Computed values

* Hf2ZrNbO8 (Pmm2), -0.8% biaxial strain in the (001) plane: PBEsol longest distance from Nb to its first shell of neighbours 2.034 Å, strain normal to the (001) plane 0.394 %
* IrPt3Si4 (I4mm): PBEsol density of states within about 0.2 eV of the Fermi level 0.160 states/eV per atom
* FeMnO2 (C2/m): PBEsol mean distance from the Mn site to its 6 nearest neighbours 2.161 Å
* NbW2CN2 (P-6m2), -1.6% biaxial strain in the (0001) plane: PBEsol density of states within about 0.2 eV of the Fermi level 0.284 states/eV per atom, energy relative to the unstrained cell 14.04 meV/atom, mean in-plane stress, positive in tension -13.83 GPa
* Sb3GaSe2Te4, freestanding sheet: PBE lattice constant a 4.237 Å, lattice constant b 7.126 Å, mean distance to the nearest neighbour 2.767 Å, height between the outermost atoms 7.645 Å
* MoRhNi2 (P3m1): PBEsol calculated band gap 0.00 eV
* ordered Mg0.5Zn0.5O (P3m1): LDA calculated smallest direct gap 1.820 eV; vs measured: Mg0.5Zn0.5O (alloy, P63mc): band gap = 4.5 eV (film)
* Fe2CoPd (P4/mmm): AM05 net magnetic moment 1.92 μB/atom
* rock-salt ZrN (Fm-3m), +3% uniaxial strain along [111], other dimensions held: PBEsol lowest optical phonon at the zone centre (negative if imaginary) 467.7 cm⁻¹
* HgCdSTe (R3m): PBE formation energy -0.30 eV/atom
* PbZnO2 (Pmma): r2SCAN+rVV10 calculated band gap 1.05 eV
* ordered SnSe0.5S1.5, freestanding sheet: r²SCAN calculated band gap 1.52 eV